Q: What does r2SCAN meta-GGA give for BaMn2BiAs (I4mm) (remark: not the ground state; doubtful: it relaxed to a cell whose proportions differ from the given one's by over 8%)?
A: The net magnetization is 1.8 Bohr magnetons per atom.

Q: What does r2SCAN meta-GGA give for O₈Ta₂W (Cm) (ε_biax = +0.75% in the (001) plane)?
A: The frequency of the lowest Γ-point optical mode (negative values denote imaginary frequencies) is -228.3 cm⁻¹.

Task: estimate the WC result for CdIn2TeSSe2 (P1).
Answer: calculated E_gap 0.8 eV

Q: What does evGW0@PBEsol give for ordered SrS₀.₂₅Se₀.₇₅ (P4/mmm)?
A: The calculated lowest direct band-gap energy E_dir is 3.827 eV.

Task: estimate the HSE06 hybrid DFT result for As4O7 (P-1).
Answer: calculated E_gap 4.2 eV

Q: What does r2SCAN50 give for AlInLi₂S₂Se₂ (C2)?
A: The mixing energy relative to Li₂InAlSe₄ and Li₂InAlS₄ in the I4̄2m structure is 2.749 meV atom⁻¹.

Q: What does optB88-vdW give for CuPbSeTe (Amm2) (remark: doubtful: it includes the strain energy of another functional's geometry)?
A: The heat of formation is -0.2 eV/atom.

Q: What does DFT (PBEsol) give for HfS₄Sr₂ (Pbam) (ε_[010] = -0.5%, uniaxial)?
A: The frequency of the lowest Γ-point optical mode (negative values denote imaginary frequencies) is 20.34 cm⁻¹.

Task: estimate the PET-OMAD-S (machine-learned potential) result for Ag₃La₄Zn (P4/mmm) (at 4 GPa) (remark: doubtful: it relaxed to a cell whose proportions differ from the given one's by over 8%; without LO-TO splitting).
Answer: maximum zone-center phonon frequency (no LO-TO splitting) 141 cm⁻¹

Q: What does r2SCAN meta-GGA give for Co2Zn2Ge (P-3m1)?
A: The heat of formation is 0.0 eV/atom.

Q: What does HSE06 hybrid DFT give for Al₂NiRh (Cm) (remark: doubtful: it includes the strain energy of another functional's geometry)?
A: The heat of formation is -0.9 eV/atom.

Q: What does DFT (PBEsol) give for MnNb₂ (I4/mmm)?
A: The calculated E_gap is 0.0 eV.

Task: estimate the DFT (PBEsol) result for AgBr₄Cu₂ (I4̄).
Answer: atomic volume 26 A^3/atom

Experiment gives unstrained LaNbO4 (monoclinic fergusonite, C2/c) a band gap of 4.35 eV (powder, UV-vis diffuse reflectance).
Q: What does r2SCAN+D3(BJ)-ATM give for fergusonite LaNbO4 (C2/c) (+2% biaxial strain in the (010) plane)?
A: The calculated E_gap is 4.3 eV.

Q: What does r2SCAN meta-GGA give for Pd2AuInSn (P3m1)?
A: The electronic density of states near the Fermi level (within about 0.2 eV) is 0.394 states/eV per atom, the direction-averaged ωp is 6.261 eV, the unscreened plasma energy in the basal plane is 6.806 eV, the ħω_p,c is 4.995 eV, the direction-averaged ρλ is 11.22 10⁻¹⁶ Ω m² and the bulk resistivity × MFP, basal plane is 10.15 10⁻¹⁶ Ω m².

Q: What does DFT (PBEsol) give for Ba4BiCl5 (Immm) (remark: doubtful)?
A: The relative permittivity εr (electronic contribution, averaged over directions) is 4.471 and the static refractive index n(0) averaged over directions is 2.114.

Task: estimate the HSE06 hybrid DFT result for O₈ScV₂Y (I4̄) (ε_biax = +0.75% in the (001) plane).
Answer: calculated lowest direct band-gap energy E_dir 4.125 eV

Task: estimate the DFT (PBEsol) result for As₂BaO₈Zr (P3̄m1).
Answer: atomic volume 16 A^3/atom

Task: estimate the MACE-MPA-0 (machine-learned potential) result for Al₃N₅Sb₂ (I4̄m2) (at 3 GPa) (remark: without LO-TO splitting).
Answer: maximum zone-center phonon frequency (no LO-TO splitting) 704 cm⁻¹

Q: What does HSE06 hybrid DFT give for Al₄As₂BSb₃ (R3m)?
A: The electronic density of states near the Fermi level (within about 0.2 eV) is 0.031 states/eV per atom.

Q: What does WC give for PdNiAuIn (Pmmm) (-3% biaxial strain in the (001) plane, other dimensions held) (remark: doubtful)?
A: The average band velocity magnitude at EF is 4.307 10⁵ m/s.

Q: What does EV93 give for CCaCsFO₃ (P6̄m2)?
A: The relative permittivity εr (electronic contribution, averaged over directions) is 2.546, the static refractive index n(0) averaged over directions is 1.596 and the extraordinary minus ordinary refractive index is -0.116.

Task: estimate the M06-SX result for O₄ScY (Cm).
Answer: calculated lowest direct band-gap energy E_dir 6.092 eV

Task: estimate the PET-OMat-S (machine-learned potential) result for Ag₂ScSi₂ (I4/mmm) (at the lattice parameters of EuAg₂Si₂).
Answer: frequency of the lowest Γ-point optical mode (negative values denote imaginary frequencies) 61.43 cm⁻¹

Task: estimate the DFT (PBEsol) result for AuLa₂Pt (R3m).
Answer: frequency of the lowest Γ-point optical mode (negative values denote imaginary frequencies) 68.80 cm⁻¹, basal-plane resistivity due to electron-phonon scattering at room temperature 31.10 uOhm cm, e-ph resistivity at room temperature (I ∥ c) 39.07 uOhm cm, electron-phonon coupling constant λ 0.288 and mean free path of electrons at room temperature 7.542 nm

Task: estimate the DFT (PBEsol) result for LaAu3B (Pm-3m).
Answer: atomic volume 19 A^3/atom

As measured, BBe2CsF2O3 (R32) has an optical gap of 8.23 eV (UV absorption edge).
Task: estimate the HSE06@PBE result for BBe₂CsF₂O₃ (R32).
Answer: calculated lowest direct band-gap energy E_dir 7.935 eV

Q: What does r2SCAN meta-GGA give for Cu₂MoNi (P4/mmm) (remark: doubtful: a missing or small moment may come from starting with too little spin, or none)?
A: The electronic density of states near the Fermi level (within about 0.2 eV) is 1.306 states/eV per atom and the average band velocity magnitude at EF is 2.720 10⁵ m/s.

Task: estimate the r2SCAN+D4 result for CuLa₂LiO₂S₂ (P4̄m2) (ε_biax = -1.6% in the (100) plane).
Answer: frequency of the lowest Γ-point optical mode (negative values denote imaginary frequencies) 77.20 cm⁻¹, relative permittivity εr (electronic contribution, averaged over directions) 5.855 and static refractive index n(0) averaged over directions 2.420

Task: estimate the PET-OMAD-S (machine-learned potential) result for Ta2AsP3 (P1).
Answer: bulk modulus B 155 GPa

Q: What does AM05 give for Ga₂GeN₄Zn (I4̄)?
A: The atomic volume is 11 A^3/atom.

Q: What does MACE-MPA-0 (machine-learned potential) give for Ni₂PdSn₄ (R3̄m) (at 16 GPa)?
A: The atomic volume is 17 A^3/atom.